* tetragonal CoGa3 [No. 136]: PBE E_form -0.27 eV atom⁻¹ [measured: formation enthalpy = -118 kJ/mol (give or take 0.023, by high-temperature direct synthesis calorimetry)]
* rhombohedral InGaPAs(11-20) slab [No. 160], 8.3 Å film: r²SCAN E_vac − E_VBM 5.39 eV
* Ga3Nb3N8 [P-6]: LDA harmonic average of the effective mass of holes over crystal directions 1.135 m_e
* scacchite (MnCl2) [No. 166], 2D form, 1 layer: HSEsol (remark: not the ground state) maximum spin magnetic moment on a single atom 4.553 Bohr magnetons
* trigonal CdZnTe2(11-20) slab [No. 156], 4.4 Å film: PBEsol surface energy σ 0.22 J/m²
* Pt2SSe2Te [Cm], (010) surface, 7.6 Å film: r²SCAN (remark: doubtful: it includes the strain energy of another functional's geometry) surface energy σ 1.00 J/m²
* SrInSn [P63/mmc], neutral Sn vacancy, 36-atom cell: r²SCAN average nearest-neighbor outward relaxation at the defect site -0.390 Å, largest atomic shift in the host crystal 0.540 Å
* monoclinic MgZnI4 [No. 10], 2D form, 2 layers: PBE+D3(BJ) E_vac − E_VBM 6.16 eV
* orthorhombic Fe2Ni3(001) slab [No. 71], 12.6 Å film: EAM (force field) surface energy σ 1.96 J/m²
* trigonal Al4Te2SeS [No. 156], neutral Al vacancy defect (site 1 of 4), 32-atom cell, from the pure elements: MACE-MPA-0 (machine-learned potential) (remark: doubtful: it includes the strain energy of another functional's geometry) formation enthalpy 1.40 eV
* monoclinic AlTaO4(010) slab [No. 15], 10.0 Å film: RPBE E_vac − E_CBM 3.54 eV
* monoclinic Sc2InN3(100) slab [No. 12], 9.6 Å film: PET-MAD-S 1.6 (machine-learned potential) surface energy σ 2.38 J/m²
* trigonal Ga3Al3As3Sb2P [No. 157]: WC average volume per atom 24.3 Å³/atom
* InGaSSe, Pb-on-In substitution in a sheet, 1 in 9: PBE (remark: doubtful: the moment doesn't fit the electron count, so bands are partly filled on this k-mesh) total magnetic moment per cell 0.500 Bohr magnetons, maximum spin magnetic moment on a single atom 0.175 Bohr magnetons
* hexagonal CdTe, Al-on-Cd substitution, 12.5% Al: PBEsol lattice constant a 4.620 Å, unit-cell edge length c 7.412 Å, avg. dopant–NN distance (4 neighbors) 2.713 Å, per-atom volume change ΔV/V0 -0.086 %
* monoclinic Al2PSb(010) slab [No. 8], 8.3 Å film: HSE06@PBE E_vac − E_CBM 3.95 eV
* tetragonal Ba2HfZrO6 [No. 123]: mBJ (remark: doubtful) harmonic average of the effective mass of holes over crystal directions 1.468 m_e
* MoPt2-type VNi2(001) slab, 7.5 Å film: PBE density of states within about 0.2 eV of the Fermi energy 1.414 states/eV per atom
* trigonal Hg8SeS3Te4 [No. 156]: Stillinger-Weber (force field) shear modulus (VRH average) 16.03 GPa, Hill-averaged Young's modulus 43.41 GPa, elastic constant C11 68.82 GPa, elastic constant C12 39.37 GPa, elastic constant C13 37.47 GPa, elastic constant C33 80.04 GPa
* tetragonal TlInTe2 [No. 140]: r²SCAN lattice constant a 8.661 Å, unit-cell edge length c 7.281 Å [measured: a = 8.494 Å]
* In2CTe [R3m], (11-20) surface, 4.0 Å film: PET-OMat-S (machine-learned potential) surface energy σ 0.35 J/m²
* Janus PtSSe, 2D form, 1 layer: LDA (remark: doubtful) E_vac − E_VBM 5.84 eV
* cubic Li4Br3Cl [No. 221]: PBE harmonic average of the effective mass of holes over crystal directions 1.170 m_e, shear modulus (VRH average) 17.00 GPa, Hill-averaged Young's modulus 42.37 GPa, formation energy referenced to the Fm-3m phases of LiCl and LiBr 10.35 meV atom⁻¹, Poisson's ratio νH in the Hill approximation 0.246, longitudinal wave speed cL in a polycrystal 4.008 km/s
* tetragonal Ta2Si(101) slab [No. 140], 5.8 Å film: PBE (remark: doubtful: it includes the strain energy of another functional's geometry) surface energy σ 2.72 J/m²
* Y3Hf [Imm2]: PBEsol density of states within about 0.4 eV of the Fermi energy 1.433 states/eV per atom, Drude plasma energy ħω_p averaged over directions 3.127 eV, mean ρ0 × λ over crystal directions 14.40 10⁻¹⁶ Ω m², mixing energy relative to Y and Hf in the P63/mmc structure 119.3 meV atom⁻¹
* GaN(10-10) slab, 11.0 Å film: LDA calculated energy band gap 1.73 eV [measured: bulk GaN (2H, P63mc): band gap = 3.39 eV (300 K)]
* HfZr3N4 [P-6m2], (11-20) surface, 7.9 Å film: PBEsol density of states within about 0.2 eV of the Fermi energy 0.584 states/eV per atom
* monoclinic Bi2Sb2Se3S3 [No. 8], 2D form, 1 layer: PBE+D3(BJ) (remark: doubtful) E_vac − E_VBM 5.87 eV
* L11 NiCu(11-20) slab [No. 166], 4.9 Å film: BLYP net magnetic moment μ 0.19 μ_B/atom
* rhombohedral Ga3Al2As5(11-20) slab [No. 160], 8.1 Å film: MACE-MPA-0+D3(BJ) (machine-learned potential) surface energy σ 0.85 J/m²
* monoclinic In3GaSe3S [No. 6], 2D form, 2 layers: LDA (remark: doubtful) E_vac − E_VBM 5.83 eV
* anatase-type ZrO2: HSE06 calculated energy band gap 5.50 eV [measured: ZrO2 (phase not stated): band gap = 5.68 eV]